In2Ga5P7 (R3m), +1.5% uniaxial strain along [1-100] by PBEsol -> calculated bandgap 0.8 eV
rhombohedral BaCaF4 (R-3m) by PBEsol -> conduction-band effective mass 0.50 m0
open-framework Si (Si24) (Cmcm) by LDA -> isotropic shear modulus μ (Hill approximation) 46.13 GPa, VRH Young's modulus 116.4 GPa, ΔE vs. the cubic diamond phase 102.8 meV per atom, isotropic Poisson ratio (VRH) 0.262, Vickers hardness HV from an empirical formula 6.966 GPa; vs lab value: Si (Fd-3m): shear modulus 66.7 GPa (298 K, Voigt-Reuss-Hill average), Young's modulus 160 GPa (300 K, nominal value), Poisson's ratio 0.27 (single crystal, in (100) plane), Vickers hardness 12 GPa
tetragonal V2O2Se (I4_1md) by r²SCAN (remark: doubtful: it includes the strain energy of another functional's geometry) -> E_f -1.7 eV/atom
SiGe (P3m1) by GW (G0W0 from PBE) -> calculated bandgap 0.8 eV; vs lab value: Si0.5Ge0.5 (alloy, amorphous): optical gap 1.43 eV (film, hydrogenated a-Si,Ge:H, about 50 at.% Ge, magnetron sputtered, Tauc plot)
AgInAu2Sn (P3m1), at 4 GPa by LDA -> density of states within about 0.2 eV of the Fermi energy 0.335 states/eV per atom
cubic cobalt (Co) (Fm-3m) by LDA (VWN) -> density of states within about 0.2 eV of the Fermi energy 1.182 states/eV per atom, ⟨vF⟩ 3.631 10⁵ m/s, spin polarization P close to the Fermi level -69.81 %, largest on-site spin moment 1.592 Bohr magnetons, intraband plasma frequency ωp (isotropic average) 7.388 eV, ρ0λ averaged over transport directions 4.459 10⁻¹⁶ Ω m²; vs lab value: Co (P63/mmc): plasma energy 3.97 eV (Drude fit by eye to infrared optical constants), product of resistivity and mean free path 12.2 10⁻¹⁶ Ω m² (film, by Fuchs' model, Fuchs-Sondheimer fit of resistivity against thickness); Co (cubic close-packed (fcc), nanocrystalline, Fm-3m): ordered moment 1.8 μB (film, 21.6 nm, for Co, 300 K, SQUID magnetometry)
monoclinic MgCd2Se3 (P2_1), -1% uniaxial strain parallel to [010] by r²SCAN -> conduction-band effective mass 0.15 m0
NaBSe2 (Amm2) by MACE-MPA-0 (machine-learned potential) -> E_f -0.5 eV/atom
hexagonal HfCo3P2 (P6/mmm) by PBE -> unit-cell edge length a 4.984 Å, lattice parameter c 3.440 Å, density 9.361 g/cm3, mean NN distance 2.348 Å
orthorhombic ZrTiSi4 (F222), ε_biax = +2.4% in the (001) plane, all other strains zero by PET-OMAD-S (machine-learned potential) -> strain energy 14.44 meV per atom, half-trace of the in-plane stress tensor (compression negative) 6.037 GPa
Ni (Fm-3m) by TPSS -> magnetization M 0.6 Bohr magnetons per atom; vs lab value: saturation moment per atom 0.604 μB (fcc)